A sheet of HSnPS3 was studied in DFT (PBEsol), where its out-of-plane distance between the outermost atoms equals 5.330 Å, its lattice parameter along the a axis equals 4.516 Å, its lattice parameter b equals 8.813 Å and its average S-site bond length (first coordination sphere) equals 2.036 Å. Sc₅AlN₆ (C2/m, #12) (-1% biaxial strain in the (001) plane) was studied in DFT (PBE), where its lattice parameter along the a axis equals 9.825 Å, its lattice parameter b equals 4.425 Å, its unit-cell parameter c equals 6.300 Å, its density equals 4.282 g/cc, its mean nearest-neighbour distance equals 2.177 Å and its shortest Sc nearest-neighbour distance equals 2.188 Å. Within DFT-LDA, KSb₂NbO₆ (P4mm, #99) is found to have a calculated VBM–CBM gap of 0.67 eV. Cs₃Rb₂Br₂I₃ (I4/mmm, #139) was studied in HSE06+D3(BJ), where its calculated VBM–CBM gap equals 4.81 eV. In₂Al₅AsSb₄P₂ (Cm, #8) (-1% uniaxial strain along [100]) was studied in DFT (PBEsol), where its average volume per atom equals 26.7 Å3/atom. Ni₆GaAl (P4/mmm, #123) was studied in DFT (PBEsol), where its magnetization M equals 0.18 μ_B/atom. AlScO3 (P3m1) was studied in DFT (PBEsol), where its effective mass of electrons equals 0.45 m_0. Within r2SCAN meta-GGA, Sc₂GaAlO₆ (Cm, #8) (-1% uniaxial strain along [010]) is found to have a lattice parameter along the a axis of 11.82 Å, a lattice parameter b of 3.025 Å, a unit-cell parameter c of 6.370 Å, a density of 4.304 g/cc, a mean nearest-neighbour distance of 1.917 Å and a shortest Sc nearest-neighbour distance of 1.960 Å. Within PBE+D3(BJ), Ti₂W₃ (Fmmm, #69) (-2.25% biaxial strain in the (010) plane) is found to have a calculated VBM–CBM gap of 0.00 eV. InGaS2 (I222) (on the lattice of InGaSe2) was studied in DFT (PBE), where its calculated Eg (direct) equals 0.546 eV. In₂GaP₃ (Imm2, #44) (+4.5% shear strain between [010] and [001]) was studied in MACE-MPA-0 (machine-learned potential), where its lowest Γ-point phonon frequency excluding acoustic modes (imaginary reported as negative) equals 73.63 cm^-1. WMo₃Te₈ (Imm2, #44) was studied in r2SCAN+rVV10, where its lattice parameter along the a axis equals 3.546 Å, its lattice parameter b equals 28.42 Å, its unit-cell parameter c equals 6.143 Å, its density equals 8.007 g/cc, its mean nearest-neighbour distance equals 2.724 Å and its shortest W nearest-neighbour distance equals 2.723 Å. Within r2SCAN+D3(BJ), TiBr4 (C2/c) (-1.2% biaxial strain in the (001) plane) is found to have a directional harmonic mean hole mass ⟨1/mh*⟩⁻¹ of 0.948 m_0, an energy difference ΔE with respect to the unstrained lattice of 0.983 meV per atom and a mean in-plane stress (negative in compression) of -0.337 GPa. Co₈SiGe₃ (P6̄m2, #187) (at 2.5 GPa) was studied in r2SCAN meta-GGA, where its average volume per atom equals 10.9 Å3/atom. Ru3Pt (Pm-3m) was studied in PET-OMat-S (machine-learned potential), where its polycrystalline longitudinal elastic wave velocity vl equals 5.994 km s⁻¹, its transverse acoustic velocity vT in polycrystalline form equals 3.512 km s⁻¹ and its elastic Debye temperature θD equals 479.1 K. Within PW91, InGaTeSe (P2/m, #10) is found to have a calculated VBM–CBM gap of 0.00 eV. Cd₄SSeTe₂ (P3m1, #156) (+1.5% biaxial strain in the (0001) plane) was studied in DFT (PBE), where its energy difference ΔE with respect to the unstrained lattice equals 2.830 meV per atom and its mean in-plane stress (negative in compression) equals 1.018 GPa. Within TPSS, a sheet of ZrPtS₂Se₂ is found to have a calculated VBM–CBM gap of 0.66 eV. Within DFT (PBE), BaMnSb₂ (I4/mmm, #139) is found to have an average volume per atom of 30.5 Å3/atom. In the lab, it shows a volume of 31.22 Å³/atom (diffraction). Ba₂LaCu₂NbO₈ (P4/mmm, #123) was studied in DFT (PBE) (remark: doubtful), where its electronic density of states near the Fermi level (within about 0.4 eV) equals 0.169 states/eV per atom. PbTi₂SiO₆ (P4mm, #99) was studied in r2SCAN meta-GGA (remark: doubtful: the gap is so narrow that the bands may be inverted), where its directional harmonic mean hole mass ⟨1/mh*⟩⁻¹ equals 0.712 m_0. TiSn2Se6 (R-3) (-1.5% biaxial strain in the (0001) plane, other dimensions held) was studied in PBE+D3(BJ), where its calculated VBM–CBM gap equals 0.00 eV. Within PET-OMAD-S (machine-learned potential), ZrNbSiGe (Pmm2, #25) is found to have an average volume per atom of 17.2 Å3/atom. RuCoNiSi₆ (P3m1, #156) (+1.5% biaxial strain in the (0001) plane, other dimensions held) was studied in DFT-LDA (remark: doubtful), where its energy difference ΔE with respect to the unstrained lattice equals 6.912 meV per atom and its mean in-plane stress (negative in compression) equals 5.710 GPa.